DFT results

Calculations on Zr<sub>2</sub>Mo<sub>3</sub>Co [No. 166] with DFT-r2SCAN yield a formation energy of -0.09 eV atom⁻¹. With r²SCAN+U, we obtain for Pr2MgMnO6 [R-3] a formation energy of -3.13 eV atom⁻¹. With DFT-r2SCAN, we obtain for CsLuZnS<sub>3</sub> [No. 63] a formation energy of -1.75 eV atom⁻¹. Calculations on Sr<sub>6</sub>Ac<sub>2</sub>O<sub>9</sub> [No. 162] with DFT-r2SCAN yield a formation energy of -3.07 eV atom⁻¹. Calculations on CuNb4C2S4 [P3m1] with r²SCAN+rVV10 yield a formation energy of -0.95 eV atom⁻¹. With r²SCAN+U+rVV10, we obtain for LiMnO(AsO<sub>4</sub>) [No. 2] a formation energy of -1.78 eV atom⁻¹. Calculations on TbHO [Pnma] with DFT-PBE yield a formation energy of -2.22 eV atom⁻¹. With DFT-r2SCAN, we obtain for Ag<sub>2</sub>RaGeS<sub>4</sub> [No. 121] a formation energy of -0.91 eV atom⁻¹. With DFT-r2SCAN, we obtain for Er2TiIr2Si3 [Cmcm] a formation energy of -0.67 eV atom⁻¹. With DFT-r2SCAN, we obtain for TiAl3-type Pd<sub>3</sub>Tl a formation energy of -0.24 eV atom⁻¹. With DFT-r2SCAN, we obtain for nickel stannate [No. 148] a formation energy of -1.53 eV atom⁻¹. With DFT-r2SCAN, we obtain for chromium(II,III) fluoride [No. 15] a formation energy of -2.89 eV atom⁻¹. With r²SCAN+U, we obtain for BaMnIrO<sub>6</sub> [No. 163] a formation energy of -1.80 eV atom⁻¹. With DFT-r2SCAN, we obtain for Mn<sub>4</sub>Co<sub>2</sub>GaGe [No. 5] a formation energy of -0.14 eV atom⁻¹. With r²SCAN+rVV10, we obtain for BaRuF<sub>6</sub> [No. 148] a formation energy of -2.95 eV atom⁻¹. Calculations on NaCu<sub>2</sub>VSe<sub>4</sub> [No. 40] with r²SCAN+rVV10 yield a formation energy of -0.69 eV atom⁻¹. With r²SCAN+D4, we obtain for OH<sub>2</sub>I<sub>2</sub>Cl [No. 5] a formation energy of -0.57 eV atom⁻¹. Calculations on Cu2PdCl6 [C2/m] with r²SCAN+rVV10 yield a formation energy of -0.75 eV atom⁻¹. Calculations on V3CoB2 [Amm2] with DFT-r2SCAN yield a formation energy of -0.63 eV atom⁻¹. With DFT-r2SCAN, we obtain for Na<sub>2</sub>GeTeO<sub>6</sub> [No. 225] a formation energy of -1.50 eV atom⁻¹. Calculations on Ca<sub>2</sub>ZnAs<sub>2</sub> [No. 72] with DFT-PBE yield a formation energy of -0.95 eV atom⁻¹. Calculations on MnRhPdIn [No. 119] with r²SCAN+rVV10 yield a formation energy of -0.56 eV atom⁻¹. Calculations on K<sub>2</sub>Na<sub>2</sub>TiS<sub>4</sub> [No. 81] with DFT-r2SCAN yield a formation energy of -1.47 eV atom⁻¹. With r²SCAN+U+rVV10, we obtain for lithium nickelate [No. 12] a formation energy of -1.45 eV atom⁻¹. In the lab, LiNiO2 (R-3m) shows a formation enthalpy of -593.2 kJ/mol (powder, 298 K, high-temperature oxide melt drop solution calorimetry).